Simulation summary

hexagonal Ta-Zn compound TaZn3 (P-6m2, #187); DFT-r2SCAN (remark: doubtful); Drude plasma frequency for light polarized along c: 3.614 eV; ρλ figure of merit for c-axis transport: 25.10 10⁻¹⁶ Ω m²
cubic titanium platinum tin silicide (Ti4Pt4Sn3Si) (P-43m, #215); DFT (LDA); enthalpy of mixing ΔH_mix from the F-43m end members TiPtSn and TiPtSi: 11.04 meV atom⁻¹; direction-averaged hole mass mh (harmonic mean): 0.759 m0
delafossite copper gallium oxide (R-3m, #166), 7.5 GPa; PBEsol+D3; volume: 10.4 Å3/atom [experimental value: CuGaO2 (R-3m) at ambient pressure: volume 11.32 Å³/atom (diffraction)]
L10 iron platinum; PBEsol+DMFT; long-time d-shell moment in the paramagnet (maximum over sites): 2.550 Bohr magnetons; largest unscreened (instantaneous) d-shell local moment: 2.792 Bohr magnetons
tetragonal strontium silver selenide (SrAg2Se2) (I4/mmm, #139); DFT-r2SCAN; formation energy from the elements: -0.95 eV/atom
tetragonal Sc-Au-Zn compound Sc4AuZn3 (P4/mmm, #123); BEEF-vdW (remark: doubtful: it includes the strain energy of another functional's geometry); formation energy from the elements: -0.46 eV/atom
Ag2ZnGeTe4 (I-4); DSH; calculated smallest direct gap: 0.964 eV
orthorhombic AgYTeSe (Cmm2, #35); r²SCAN+D3(BJ)-ATM; formation energy from the elements: -1.27 eV/atom
BaAu2SnO2Se2 (C2); DFT-PBEsol; formation energy from the elements: -0.93 eV/atom
orthorhombic Ba-Al-Sn compound Ba2Al3Sn (Pmm2, #25); N12; D(E) averaged from about 0.2 eV below to about 0.2 eV above EF: 0.552 states/eV per atom
YTiNb2Ge2 (P4mm); DFT-HSE06; calculated energy gap: 0.00 eV
rhombohedral LiYSTe (R-3m, #166); DFT-PBEsol; volume: 24.2 Å3/atom
rhombohedral yttrium orthoaluminate (R-3, #148); r²SCAN+D3(BJ)-ATM; conduction-band effective mass: 2.12 m0
monoclinic Hf3S5Se (Cm, #8); rVV10 (remark: doubtful); conduction-band effective mass: 0.60 m0
wurtzite gallium(III) phosphide (P6_3mc, #186), 1 GPa; evGW0@PBEsol; calculated energy gap: 2.25 eV [experimental value: GaP (P63mc): band gap 2.19 eV (nanostructure, film, 10 K, photoluminescence excitation)]
tetragonal barium copper phosphide (BaCu2P4) (I4/mmm, #139); r²SCAN+SOC; volume: 19.0 Å3/atom
tetragonal Zn-Cd-Al compound Zn2CdAl2 (I4/mmm, #139); DFT-r2SCAN; formation energy from the elements: 0.12 eV/atom
BiTeS (C2/m); DFT-PBEsol; shortest center-to-vertex distance in the S coordination polyhedron: 2.688 angstrom; longest S–X distance (X = first-shell neighbor): 2.999 angstrom
rhombohedral ordered InP0.875As0.125 (R3m, #160); GFN1-xTB (tight binding); volume: 26.8 Å3/atom
orthorhombic cesium silver chloride (CsAg2Cl3) (Immm, #71), in the unit cell of RbAg2Cl3; DFT-PBEsol; lowest optical phonon frequency at Γ (imaginary shown as negative): 28.27 cm-1; orientationally averaged electronic relative permittivity εr,∞: 3.968; zero-frequency electronic refractive index (directional average): 1.992
monoclinic GaAlIn3Sc3N8 (P2/m, #10); DFT-PBEsol; orientationally averaged electronic relative permittivity εr,∞: 9.126; zero-frequency electronic refractive index (directional average): 3.021
cubic Pd-Cu-Sc compound PdCuSc2 (Fm-3m, #225), in the unit cell of PdCuAl2; DFT-PBEsol; lowest optical phonon frequency at Γ (imaginary shown as negative): 155.5 cm-1
tetragonal Ti-Ru-Rh-Al compound TiRuRhAl (P4mm, #99); vdW-DF-cx; formation energy from the elements: -0.91 eV/atom
tetragonal silver zinc vanadium oxide (AgZnVO4) (I-4, #82); DFT (LDA); lowest optical phonon frequency at Γ (imaginary shown as negative): 67.20 cm-1